At the r2SCAN level, cesium (Fm-3m) shows a net spin moment of 0.0 μB/atom.
At the r2SCAN level, K2MgPdF6 (Pmma) shows an atomic volume of 14 Å³/atom.
Measurements on WO2 (P21/c) find a volume of 11.09 Å³/atom (diffraction). At the r²SCAN+U level, monoclinic tungsten dioxide shows an atomic volume of 11 Å³/atom.
According to HSE06, Ba2ZnF6 (I4/mmm) has a calculated E_gap of 7.3 eV.
According to r2SCAN, Hf2NbCo3 (P-3m1) has a shear modulus μ of 69.9 GPa and a Young modulus of 184 GPa.
At the r2SCAN level, Ba2BeB6O12 (I-42m) shows an atomic volume of 14 Å³/atom.
At the r²SCAN+rVV10 level, TlAuBr4 (C2/m) shows a net spin moment of 0.0 μB/atom.
At the HSEsol level, KAg2NbS4 (Ama2) shows a net spin moment of 0.0 μB/atom.
At the r2SCAN level, strontium orthosilicate (Fddd) (ISPIN = 1) shows a B0 of 92 GPa.
According to r2SCAN, ordered Sr0.5Ca0.5Br2 (P2/c) has an electronic dielectric permittivity εel (r2SCAN meta-GGA) of 2.97.
At the PBE level, Fe7Al (Im-3m) shows an atomic volume of 12 Å³/atom.
At the r²SCAN+rVV10 level, HfVI6 (P-31m) shows an E_form of -1.0 eV atom⁻¹.